PBEsol predicts that the (1 1 0) facet of Al₂Cu intermetallic in Pmmm, No. 47 (thickness t = 4.3 Å) has a mean NN distance of 2.648 angstrom, a slab thickness d between the centres of the outermost atoms of 2.408 angstrom and a shortest interatomic distance of 2.607 angstrom.

PBE+D3(BJ) predicts that a neutral Bi vacancy defect (site 1 of 2) in sodium silver bismuth sulfide Na₂AgBi₃S₆ in P1̄, No. 2 (24-atom supercell) (remark: doubtful: the moment doesn't fit the electron count, so bands are partly filled on this k-mesh) has a total spin magnetic moment of the cell of 0.684 Bohr magnetons and a maximum atom-resolved spin moment of 0.158 Bohr magnetons.

In experiments on Fe (Im-3m), the ordered moment is 2.2 μB (for Fe, polarized neutron diffraction). optB88-vdW predicts that bcc Fe in Im-3m has a density of electronic states g(E) within roughly 0.4 eV on either side of the Fermi level of 0.978 states/eV per atom, a degree of spin polarisation around EF of 31.52 % and a maximum atom-resolved spin moment of 2.055 Bohr magnetons.

PBE gives a neutral Cu interstitial in Al2S3 in Cc (30-atom cell, S-rich) a formation enthalpy of 1.9 eV.

In the lab, TiFeO3 (R-3) shows a volume of 10.53 Å³/atom (diffraction). PBEsol gives ilmenite TiFeO₃ an atomic volume of 10 A^3/atom.

LDA predicts that a neutral In vacancy defect in L12 La₃In in Pm3̄m, No. 221 (32-atom supercell) has a density of electronic states g(E) within roughly 0.4 eV on either side of the Fermi level of 1.287 states/eV per atom.

HSE06 gives ordered In₀.₂₅Ga₀.₅Al₀.₂₅Sb in R3m, No. 160 a calculated bandgap energy of 0.6 eV.

r2SCAN predicts that the zinc-blende boron phosphide(1 1 0) surface in F4̄3m, No. 216 (thickness t = 11.2 Å) (remark: doubtful: it includes the strain energy of another functional's geometry) has a surface energy σ of 2.1 J/m^2.

HSEsol predicts that the ordered HgSe₀.₅Te₀.₅(112̄0) surface in R3m, No. 160 (thickness t = 11.2 Å) has a calculated Eg (direct) of 0.887 eV.

PBEsol predicts that a Cd dopant on an Ag site in strontium platinum silver arsenide Sr₂PtAgAs₂ in P6̄m2, No. 187 (site fraction 1/4) has a lattice constant a of 4.363 angstrom, a length of lattice vector c of 8.718 angstrom, an average distance from the dopant site to its 3 nearest neighbors of 2.551 angstrom and a volume change per atom of 0.842 %.

LDA gives the (001) surface of anhydrite (CaSO4) in Cmcm (14.0 Å film) (remark: doubtful: it includes the strain energy of another functional's geometry) a surface energy σ of 0.5 J/m^2.

PBE predicts that CaZrO₃ (calcium zirconate) in P3m1, No. 156 (remark: without LO-TO splitting) has a highest phonon wavenumber at q = 0 (without LO–TO splitting) of 612 cm-1.

PBE predicts that the (1 0 0) facet of Hf₂Zr₂AuCu intermetallic in C2/m, No. 12 (thickness t = 11.2 Å) (remark: doubtful: it includes the strain energy of another functional's geometry) has a surface energy σ of 2.3 J/m^2.

PW91 gives the B31 nickel monosilicide(1 0 0) surface (thickness t = 12.7 Å) a N(EF) of 0.424 states/eV per atom.

HSE06 predicts that ordered ZnSe₀.₅S₀.₅ in P4̄m2, No. 115 has a calculated bandgap energy of 2.8 eV.

r2SCAN predicts that the rubidium tungsten oxide RbWO₃ in Pm3̄m, No. 221 has an atomic volume of 12 A^3/atom.